Simulation summary

* W2InScN6 in Pm, biaxial ε∥ = -1%, (100) plane: SevenNet-0 (machine-learned potential) mean atomic volume 14.2 Å³/atom
* Lu2MgO4 in Cmce: DFT-PBEsol mean atomic volume 11.8 Å³/atom
* ordered Ga0.5Al0.5N in Cm: HISS computed VBM–CBM gap 5.36 eV
* VGe2 in I4/mmm: DFT (LDA) (remark: without LO-TO splitting) highest phonon wavenumber at q = 0 (without LO–TO splitting) 251 cm⁻¹
* CrBa2SbSO5 in I4mm: DFT-PBEsol (remark: without LO-TO splitting) highest phonon wavenumber at q = 0 (without LO–TO splitting) 543 cm⁻¹
* CuAu-ordered InCuS2, biaxial ε∥ = +1%, (100) plane: DFT-PBEsol minimum optical phonon frequency ω_min at the Γ point (imaginary modes negative) 66.56 cm⁻¹
* ZrRb2Br6 in I4/m: DFT (r2SCAN) (remark: without LO-TO splitting) highest phonon wavenumber at q = 0 (without LO–TO splitting) 226 cm⁻¹
* CuGdOSe in P4/nmm, uniaxial strain ε = +0.75% along [100]: MACE-MPA-0 (machine-learned potential) (remark: without LO-TO splitting) highest phonon wavenumber at q = 0 (without LO–TO splitting) 470 cm⁻¹
* Be4TeO7 in F-43m: DFT (r2SCAN) E_f -2.41 eV per atom
* RbScO2 in P63/mmc, -2% uniaxial strain along [1-100]: CAM-B3LYP computed VBM–CBM gap 8.14 eV
* Al2In2P3As in P-4m2, uniaxial strain ε = +1.5% along [110]: GFN1-xTB (tight binding) minimum optical phonon frequency ω_min at the Γ point (imaginary modes negative) 31.42 cm⁻¹
* In3Pd2TiZr2 in Amm2: PET-OMat-S (machine-learned potential) E_f -0.47 eV per atom
* Ti2B in R3m: DFT (r2SCAN) mean atomic volume 13.3 Å³/atom
* WCo2Si6 in C222: vdW-DF2 density of states within about 0.2 eV of the Fermi energy 0.735 states/eV per atom
* AlCu2Ti in P4/mmm: DFT (r2SCAN) density of states within about 0.2 eV of the Fermi energy 0.771 states/eV per atom, average vF 3.612 10⁵ m/s, Drude plasma energy ħω_p averaged over directions 4.842 eV, ab-plane unscreened plasma frequency 3.881 eV, ωp ∥ c 6.342 eV, (ρλ)_avg over directions 8.594 10⁻¹⁶ Ω m²
* Pt4Ti3 in I4/mmm, +1.6% strain along [100], no Poisson relaxation: DFT-PBEsol minimum optical phonon frequency ω_min at the Γ point (imaginary modes negative) 62.45 cm⁻¹
* RuCrTiTa in P4mm: MACE-MPA-0 (machine-learned potential) Voigt–Reuss–Hill shear modulus 99.74 GPa, E_Hill 258.5 GPa, C11 416.9 GPa, C12 112.0 GPa, C13 108.5 GPa, C33 407.4 GPa
* MgGa2GeN4 in I-4: DFT-PBEsol total (electronic + ionic) dielectric constant 10.0
* Cd2HgZnSe3S in Pmm2, +1.2% biaxial strain in the (001) plane: mBJ computed Eg^dir 1.461 eV
* AlCuBr4 in I-4: hybrid DFT (HSE06) mean atomic volume 32.3 Å³/atom; vs expt.: AlCuBr4 (P-42c): volume = 29.04 Å³/atom (293 K, diffraction)
* AlAuZr in P-6m2: hybrid DFT (HSE06) mean atomic volume 18.4 Å³/atom
* Nb2B3 in Imm2: AM05 density of states within about 0.2 eV of the Fermi energy 0.485 states/eV per atom
* PdV2 in P4/nmm: DFT-PBEsol (remark: without LO-TO splitting) highest phonon wavenumber at q = 0 (without LO–TO splitting) 331 cm⁻¹
* InB2P2Sb in P3m1: DFT (r2SCAN) E_f 0.17 eV per atom